VPd₂Au (space group Fmmm) / r²SCAN / density of states within about 0.4 eV of the Fermi energy 0.636 states/eV per atom / highest zone-center phonon frequency of the computed cell 214.2 cm-1 / largest single-site spin moment (m_max) 2.109 Bohr magnetons
ordered Sc₀.₅Al₀.₅BN₂ (space group Pm) / r²SCAN / electron effective mass 1.90 m_e
VPd₂Al (space group Fm3̄m) / SevenNet-0 (machine-learned potential) (remark: not the ground state) / C11 140.4 GPa / C12 178.4 GPa / C44 39.65 GPa
AlB2P2As (space group I-4m2), +3% biaxial strain in the (100) plane / PET-OMat-S (machine-learned potential) / volume 16.0 Å³ per atom
GaAlBP₃ (space group P3m1), at 4 gigapascals / MS1 / volume 16.9 Å³ per atom
Al₄GeHfO₁₀ (space group Amm2) / r²SCAN+D3(BJ) / mean clamped-ion dielectric constant 3.282 / long-wavelength index of refraction (isotropic average) 1.812
BiSI (space group P3m1) / QSGW / calculated Eg 3.05 eV; vs measured: BiSI (Pnma): band gap 1.5 eV (powder, room-temperature diffuse reflectance)
CaIrSn (space group P4/nmm), (001) biaxial strain, ε = -1.5% / TASK / density of states within about 0.2 eV of the Fermi energy 0.442 states/eV per atom
Rb₂AcBiS₄ (space group P2/m) / r²SCAN+SOC (remark: doubtful) / electron effective mass 0.53 m_e
Hf3ZrAl2 (space group P-3m1), on the lattice of Hf3NbAl2 / r²SCAN / ⟨dNN⟩ 2.803 Å / average Zr-site bond length (14 nearest neighbors) 3.086 Å
ordered InP₀.₂₅As₀.₅Sb₀.₂₅ (space group I4̄) / HSE / calculated Eg 0.45 eV
Al₂GeO₅ (space group Cmcm) / HSE / calculated Eg^dir 6.037 eV
ordered Ba₀.₅Ca₀.₅Te (space group P4/mmm) / PBEsol+D3(BJ) / volume 35.7 Å³ per atom
B₂NP (space group Pmc2₁), (100) biaxial strain, ε = -3.6% / r²SCAN / strain-induced change in total energy 49.79 meV/atom / mean in-plane normal stress in the tension-positive convention -26.64 GPa
HfNb₂WN₄ (space group Pmm2) / MS-B86bl (remark: doubtful: it includes the strain energy of another functional's geometry) / formation energy from the elements -0.87 eV atom⁻¹
VTa2Nb2 (space group C2/m) / PET-OMAD-S (machine-learned potential) / GH 20.93 GPa / VRH Young's modulus 60.18 GPa / Poisson's ratio from the Hill-averaged bulk and shear moduli 0.437 / aggregate compressional wave velocity VP 3.979 km/s / transverse sound velocity vt of the polycrystalline aggregate 1.328 km/s / elastic Debye temperature θD 175.8 K
MnMgC₂O₆ (space group R3̄) / r²SCAN / lowest optical phonon frequency at Γ (imaginary shown as negative) 177.6 cm-1
KTaO₃ (space group Cmmm) / PET-OMAD-S (machine-learned potential) / volume 13.3 Å³ per atom; vs measured: KTaO3 (Pm-3m): volume 12.69 Å³/atom (298 K, diffraction)
Ba2HfPtO6 (space group Fm-3m) / PET-OMat-S (machine-learned potential) (remark: without LO-TO splitting) / top zone-centre optical mode 748 cm-1
BaPd (space group P63/mmc) / r²SCAN / formation energy from the elements -0.60 eV atom⁻¹
CrTiSi3C5 (space group P3m1), +1% biaxial strain in the (0001) plane / r²SCAN+rVV10 / net magnetization 0.20 μB per atom
TaCuPtPd (space group I-4m2) / r²SCAN+SOC / formation energy from the elements -0.39 eV atom⁻¹
chalcopyrite AgAlSe₂ / r²SCAN+D3(BJ)-ATM / formation energy from the elements -0.72 eV atom⁻¹
InGa4P3Sb2 (space group R3m), -1.5% biaxial strain in the (0001) plane / PET-OMAD-S+D3(BJ) (machine-learned potential) / volume 23.1 Å³ per atom